{"compound": "hexagonal Li18SbAs5", "space_group": "P-62m", "method": "MACE-MPA-0 (machine-learned potential)", "V/N [Å³/atom]": 16.9}
{"compound": "Hf3Zr3C2N4", "space_group": "Pm", "method": "DFT-r2SCAN", "V/N [Å³/atom]": 12.1}
{"compound": "orthorhombic TaTiSi4", "space_group": "F222", "method": "PET-OMAD-S (machine-learned potential)", "V/N [Å³/atom]": 14.1}
{"compound": "orthorhombic La4PbSrO8", "space_group": "Amm2", "method": "DFT-PBE", "V/N [Å³/atom]": 18.0}
{"compound": "InGaSbAs", "space_group": "Pm", "method": "PET-MAD-S 1.6 (machine-learned potential)", "V/N [Å³/atom]": 28.7}
{"compound": "alpha-cristobalite silicon(IV) oxide", "space_group": "P4_12_12", "method": "BKS (force field)", "V/N [Å³/atom]": 13.2, "experiment": "volume = 14.27 Å³/atom (296 K, diffraction)"}
{"compound": "tetragonal AgTe2Se", "space_group": "I4/mmm", "method": "DFT-r2SCAN", "V/N [Å³/atom]": 25.9}
{"compound": "trigonal Al6N3As2P", "space_group": "P31m", "method": "DFT-PBEsol", "V/N [Å³/atom]": 15.6}
{"compound": "Ba4BiAsSb2O12", "space_group": "I4/mmm", "method": "DFT-PBEsol", "V/N [Å³/atom]": 14.7}
{"compound": "c-elemental silicon", "method": "SCAN", "V/N [Å³/atom]": 20.1, "experiment": "volume = 20.02 Å³/atom (298 K, diffraction)"}
{"compound": "orthorhombic TiHfSi2", "space_group": "Pmc2_1", "method": "SevenNet-0 (machine-learned potential)", "V/N [Å³/atom]": 16.2}
{"compound": "MgNiO2", "space_group": "P4/mmm", "method": "rigid-ion Morse (force field)", "V/N [Å³/atom]": 9.4}
{"compound": "rhombohedral PtRh", "space_group": "R-3m", "method": "DFT-PBEsol", "V/N [Å³/atom]": 14.3}
{"compound": "CuAu-ordered GaInSb2", "method": "DFT (LDA)", "V/N [Å³/atom]": 30.3}
{"compound": "SnGeN2", "space_group": "Ima2", "method": "DFT-PBE", "V/N [Å³/atom]": 14.4}
{"compound": "hexagonal Ru6La2SiGe3", "space_group": "P-6m2", "method": "PET-OMAD-S (machine-learned potential)", "V/N [Å³/atom]": 17.0}